| compound | symmetry | case | measured | method | computed Eg^dir [eV] |
|---|---|---|---|---|---|
| trigonal Mg₂CdZnO₄ | P3m1 | strained +6.75% in shear between [11̄00] and [0001] | - | PBE0@PBE | 3.121 |
| tetragonal lead bromide | P4₂/mnm | (001) plane strained biaxially by +1% | unstrained PbBr2 (Pnma): band gap = 4.1 eV (8 K, two-photon excitation spectroscopy) | HSE06@PBE | 3.274 |
| monoclinic Pb₇GeO₈ | Cm | (001) plane strained biaxially by +2% | - | GLLB-SC | 2.461 |
| Mg5CdO6 | C2/m | - | - | HSE06@PBE | 4.549 |
| hexagonal InScO₃ | P6₃/mmc | - | - | GLLB-SC | 4.779 |
| hexagonal InGaO₃ | - | - | InGaO3 (β-Ga2O3 type, C2/m): band gap = 3.3 eV (approximate) | DFT (PBEsol) | 1.743 |
| Li2BiNbO6 | R-3 | - | - | DFT (PBEsol) | 1.742 |
| tetragonal magnesium oxide | P4₂/mnm | - | MgO (Fm-3m): band gap = 7.83 eV | HSE06@PBE | 5.120 |
| diamond-cubic Ge | Fd-3m | - | - | r2SCAN meta-GGA | 0.308 |
| orthorhombic CaHgF₄ | Cmmm | - | - | DFT (PBEsol) | 2.661 |
| orthorhombic SnGeSi₂O₈ | Cmm2 | biaxially strained by -3% in the (001) plane, cell otherwise fixed | - | LAK | 4.226 |
| cubic sodium niobate | - | - | NaNbO3 (Pbcm): smallest direct gap = 4.45 eV (295 K, spectroscopic ellipsometry) | DFT (PBEsol) | 2.392 |
| NaBaF3 | Pm-3m | - | - | GW (G₀W₀@PBE) | 9.427 |
| tetragonal B₂PAs | P4̄m2 | - | - | PBEsol+D3(BJ) | 1.211 |
| pyrite-type platinum diarsenide | - | - | - | HSE06 hybrid DFT | 1.334 |
| hexagonal lithium niobite | P6₃/mmc | (0001) plane strained biaxially by +1% | - | WC | 1.581 |
| HfZrCl8 | P-1 | -2.4% biaxial strain in the (100) plane | - | HSE06@PBE | 5.164 |
| orthorhombic K₄Cl₃Br | Pmmm | (010) plane strained biaxially by +2.4% | - | LAK | 5.724 |
| trigonal GaAlBN₃ | P3m1 | - | - | DFT (PBE) | 3.361 |
| monoclinic Sc₄Ga₃BN₈ | Pm | 1.5 GPa | - | HSE06 hybrid DFT | 3.340 |
| hexagonal KSnSb | P6₃mc | - | - | r2SCAN meta-GGA | 0.572 |
| orthorhombic AuHO | Aem2 | - | - | GW (G₀W₀@PBEsol) | 1.110 |
| hexagonal boron nitride | - | 4 GPa | BN (hexagonal (h-BN), P63/mmc): smallest direct gap = 6.4 eV (film, 300 K, photocurrent spectroscopy) | r2SCAN meta-GGA | 3.765 |
| tetragonal PZT 50/50 | P4/mmm | 10 GPa | - | HSE06 hybrid DFT | 3.328 |